vdW-DF gives Ba5SrLa2In8 [I4/mmm] (+1% biaxial strain in the (100) plane) a mean density of states in a window of roughly ±0.4 eV centred on E$_{F}$ of 0.730 states/eV per atom. SCAN+rVV10 gives fluorite CaF$_{2}$ a harmonic average of the effective mass of holes over crystal directions of 1.961 m_0. r2SCAN+rVV10+SOC gives ordered CdHf$_{0.5}$Zr$_{0.5}$N$_{2}$ [Imma, No. 74] (ordered Imma structure with 62% unlike-atom pairs) (remark: doubtful: it includes the strain energy of another functional's geometry) a total-energy difference E − E(ordered P2/m) of 109.3 meV per atom. DFT (PBEsol) predicts that anatase TiO$_{2}$ (-2% isotropic strain within the (001) plane) (remark: without LO-TO splitting) has an ω$_{max}$(Γ) of 668 cm^-1. When unstrained TiO2 (anatase, I41/amd) is measured, the highest zone-centre phonon is 639 cm⁻¹ (powder, Raman).